Simulation summary

Crystal, Symmetry, Case, Theory, Remark, Result, measured
trigonal ordered Ga₀.₇₅Al₀.₂₅Se₀.₅S₀.₅, "P3m1, No. 156", under uniaxial strain of +2.4% in the [11̄00] direction, HSEsol, -, theoretical minimum direct band gap 2.217 eV, -
C6H8B2Te4, P-1, -, DFT-LDA, -, theoretical minimum direct band gap 1.577 eV, -
orthorhombic ordered Ge₀.₅Si₀.₅O₂, "Cmmm, No. 65", -, QSGW, -, theoretical minimum direct band gap 7.368 eV, -
orthorhombic ordered Ga₀.₅Al₀.₅P₀.₅As₀.₅, "Pmm2, No. 25", -, GW (G0W0 from HSE06), -, theoretical minimum direct band gap 2.422 eV, -
cubic VS₂ (vanadium(IV) sulfide), "Pa3̄, No. 205", ↑↑↓↓, TASK, -, theoretical minimum direct band gap 0.899 eV, -
trigonal ordered Hf₀.₂₅Zr₀.₇₅SSe, "P3m1, No. 156", -, HSE06+D3(BJ), -, theoretical minimum direct band gap 1.440 eV, -
rhombohedral ordered Zn₀.₆Hg₀.₄Se, "R3m, No. 160", -, HSE06 hybrid DFT, -, theoretical minimum direct band gap 0.705 eV, -
Cs2GeCl2At2, I4/mmm, on the lattice of Cs2SnCl2At2, HSE06 hybrid DFT, -, theoretical minimum direct band gap 2.308 eV; m_h* (harmonic average over directions) 1.025 m0, -
tetragonal ordered Si₀.₁₂₅Ge₀.₈₇₅, "P4̄m2, No. 115", -, HSE06 hybrid DFT, -, theoretical minimum direct band gap 1.043 eV, -
tetragonal Cu₂BaO₂, "I4₁/amd, No. 141", -, HSEsol, -, theoretical minimum direct band gap 2.617 eV, -
hexagonal BiPbRb, "P6₃mc, No. 186", +2% isotropic strain within the (112̄0) plane, evGW0@r2SCAN, -, theoretical minimum direct band gap 0.553 eV, -
trigonal ordered Al₀.₅In₀.₅SiO₃, "P312, No. 149", -, r2SCAN+D3(BJ), -, theoretical minimum direct band gap 1.189 eV, -
trigonal LaLuO₃ (lanthanum lutetium oxide), "P3m1, No. 156", "+1.6% (112̄0) biaxial strain, out-of-plane dimension fixed", mBJ, -, theoretical minimum direct band gap 4.800 eV, "LaLuO3 (Pnma): optical gap = 5.6 eV (at an unstated temperature, on a single crystal)"
Cd6S2SeTe3, P3m1, -2.4% biaxial strain in the (10-10) plane, vdW-DF-cx, doubtful: the gap is so narrow that the bands may be crossed or inverted, theoretical minimum direct band gap 0.038 eV, -
rhombohedral ordered GeS₀.₂₅Te₀.₇₅, "R3m, No. 160", -0.5% isotropic strain within the (0001) plane, TPSSh, -, theoretical minimum direct band gap 0.682 eV, -
rhombohedral ordered Mg₀.₂₅Cd₀.₅Zn₀.₂₅Te, "R3m, No. 160", -2.25% isotropic strain within the (0001) plane, HSE06 hybrid DFT, -, theoretical minimum direct band gap 1.741 eV, -
AlB2N2P, P3m1, -, HSE06 hybrid DFT, -, theoretical minimum direct band gap 1.900 eV, -
monoclinic MgSbTe₂Br, "C2/m, No. 12", -, GW (G0W0 from r2SCAN), -, theoretical minimum direct band gap 2.207 eV, -
monoclinic C₈H₈I₄, "P2₁/c, No. 14", under uniaxial strain of +3% in the [010] direction, DSH, -, theoretical minimum direct band gap 4.676 eV, -
trigonal ordered In₀.₅Al₀.₅P₀.₅Sb₀.₅, "P3m1, No. 156", at the lattice parameters of InGaPSb, PBE0-1/3, -, theoretical minimum direct band gap 1.995 eV, -
orthorhombic AlGa₂As₃, "Cmc2₁, No. 36", under uniaxial strain of -1.5% in the [100] direction, r2SCAN meta-GGA, -, theoretical minimum direct band gap 1.337 eV, -
orthorhombic BrI, "Cmcm, No. 63", -, revPBE0, -, theoretical minimum direct band gap 3.287 eV, -
orthorhombic In₃B₂As₅, "Imm2, No. 44", -1.5% isotropic strain within the (100) plane, HSE06 hybrid DFT, -, theoretical minimum direct band gap 0.729 eV, -
C14H12N2S4, P-1, -, SCAN0, -, theoretical minimum direct band gap 2.494 eV, -